Calculated properties

r2SCAN-L predicts that tetragonal C1 Ga1 Sc2 Y1 (P4/mmm) (on the lattice of YSc2AlC) has a D(E) averaged from about 0.2 eV below to about 0.2 eV above EF of 0.179 states/eV per atom.

PBEsol+SOC predicts that PdCu4Ag (F-43m) has a D(E) averaged from about 0.2 eV below to about 0.2 eV above EF of 0.411 states/eV per atom.

r2SCAN meta-GGA gives tetragonal Cr1 Pt5 (P4/mmm) a D(E) averaged from about 0.2 eV below to about 0.2 eV above EF of 1.175 states/eV per atom, a spin polarisation of the electronic states near the Fermi level of 36.70 %, a Voigt–Reuss–Hill shear modulus of 81.68 GPa, an E_Hill of 220.3 GPa, a stiffness matrix element C11 of 391.4 GPa and a stiffness matrix element C12 of 142.5 GPa.

DFT-LDA gives rhombohedral Co1 Ru1 Sb2 Ti2 (R3m) a D(E) averaged from about 0.2 eV below to about 0.2 eV above EF of 0.946 states/eV per atom.

DFT-LDA gives orthorhombic Cu5 Ta3 (Cmmm) (on the lattice of Ta3Co5) a D(E) averaged from about 0.2 eV below to about 0.2 eV above EF of 0.748 states/eV per atom.

LAK predicts that tetragonal Cd4 S1 Se2 Te1 (P4/mmm) has a D(E) averaged from about 0.2 eV below to about 0.2 eV above EF of 0.070 states/eV per atom.

r2SCAN meta-GGA gives monoclinic Au1 Bi1 Sn2 (P2₁/m) a D(E) averaged from about 0.2 eV below to about 0.2 eV above EF of 0.466 states/eV per atom.

rev-vdW-DF2 predicts that Ni4IrPdGe2 (P-4m2) has a D(E) averaged from about 0.2 eV below to about 0.2 eV above EF of 0.974 states/eV per atom.

r2SCAN+D3(BJ) gives orthorhombic Bi1 Zr5 (Cmmm) a D(E) averaged from about 0.2 eV below to about 0.2 eV above EF of 1.042 states/eV per atom.

DFT (PBEsol) gives rhombohedral Co3 Sn4 (R3̄m) (on the lattice of Rh3Sn4) a D(E) averaged from about 0.2 eV below to about 0.2 eV above EF of 0.522 states/eV per atom, a spin polarisation of the electronic states near the Fermi level of 19.30 %, a Voigt–Reuss–Hill shear modulus of 19.42 GPa, an E_Hill of 53.06 GPa, a stiffness matrix element C11 of 91.93 GPa and a stiffness matrix element C12 of 50.71 GPa.

HSE12+SOC predicts that monoclinic Ge4 Pt2 Ta3 Zr1 (Cm) has a D(E) averaged from about 0.2 eV below to about 0.2 eV above EF of 0.267 states/eV per atom.

HSE06 hybrid DFT predicts that Hf3Sn (Pm-3n) has a D(E) averaged from about 0.2 eV below to about 0.2 eV above EF of 0.829 states/eV per atom.

DFT (PBEsol) gives tetragonal Ag1 Hf1 Pd1 (I4mm) (-1% uniaxial strain along [110]) a D(E) averaged from about 0.2 eV below to about 0.2 eV above EF of 0.377 states/eV per atom, a Fermi-surface average of vF of 5.230 10⁵ m/s, a strain energy of 1.376 meV atom⁻¹ and a uniaxial tensile stress (negative in compression) of -2.517 GPa.

DFT-LDA gives rhombohedral Co1 Pd1 (R3̄m) (at 12 GPa) a D(E) averaged from about 0.2 eV below to about 0.2 eV above EF of 1.031 states/eV per atom, a Fermi-surface average of vF of 3.726 10⁵ m/s, a spin polarisation of the electronic states near the Fermi level of -71.10 %, a maximum site-projected spin moment of 1.807 μB, an E_MCA (positive: easy axis, negative: easy plane) of 0.114 meV atom⁻¹ and a magnetocrystalline anisotropy energy density (positive for an easy axis) of 1.513 MJ/m³. In experiments on Co0.5Pd0.5 (alloy, Fm-3m) at ambient pressure, the ordered moment is 1.97 μB (for Co, magnetic diffuse neutron scattering).

MGGAC gives RePd7Pt (Imm2) a D(E) averaged from about 0.2 eV below to about 0.2 eV above EF of 0.998 states/eV per atom.

DFT (PBEsol) predicts that hexagonal Ge2 Ni1 Y6 (P6̄2m) has a D(E) averaged from about 0.2 eV below to about 0.2 eV above EF of 1.380 states/eV per atom.

rVV10 predicts that TaSe2 (Fmm2) (-2% biaxial strain in the (010) plane) has a D(E) averaged from about 0.2 eV below to about 0.2 eV above EF of 0.844 states/eV per atom, a Fermi-surface average of vF of 2.531 10⁵ m/s, a strain energy of 11.50 meV atom⁻¹ and an average in-plane stress (σxx + σyy)/2 (tensile > 0) of -4.115 GPa.

DFT (PBEsol) gives A15 V₃Pd (Pm3̄n) (+2.4% shear strain between [110] and [001]) a D(E) averaged from about 0.2 eV below to about 0.2 eV above EF of 1.596 states/eV per atom, a strain energy of 1.530 meV atom⁻¹ and a τ of 1.592 GPa.

revTPSS predicts that Ti3Nb3Pb2 (R32) has a D(E) averaged from about 0.2 eV below to about 0.2 eV above EF of 1.442 states/eV per atom, a spin polarisation of the electronic states near the Fermi level of 0.73 % and a maximum site-projected spin moment of 0.196 μB.

DFT (PBEsol) predicts that tetragonal Br2 Cs2 I4 Nb1 (I4/mmm) has a D(E) averaged from about 0.2 eV below to about 0.2 eV above EF of 1.013 states/eV per atom.

r2SCAN meta-GGA gives tetragonal As1 Np1 Te1 (P4/nmm) (+2% uniaxial strain along [001]) a D(E) averaged from about 0.2 eV below to about 0.2 eV above EF of 1.374 states/eV per atom, a spin polarisation of the electronic states near the Fermi level of 89.44 % and a maximum site-projected spin moment of 3.621 μB.

r2SCAN-L gives monoclinic As1 P1 Sb2 Sc4 (P2/m) a D(E) averaged from about 0.2 eV below to about 0.2 eV above EF of 0.171 states/eV per atom.

SG4 predicts that tetragonal Co3 Ir1 Si4 Zr2 (P4̄m2) has a D(E) averaged from about 0.2 eV below to about 0.2 eV above EF of 0.537 states/eV per atom.

BEEF-vdW gives Pt3Ni5 (P4/mmm) a D(E) averaged from about 0.2 eV below to about 0.2 eV above EF of 1.513 states/eV per atom, a spin polarisation of the electronic states near the Fermi level of -69.08 %, a maximum site-projected spin moment of 0.739 μB, an E_MCA (positive: easy axis, negative: easy plane) of 0.164 meV atom⁻¹, a magnetocrystalline anisotropy energy density (positive for an easy axis) of 2.015 MJ/m³ and a M_orb for the most magnetic atomic species of 0.047 μB.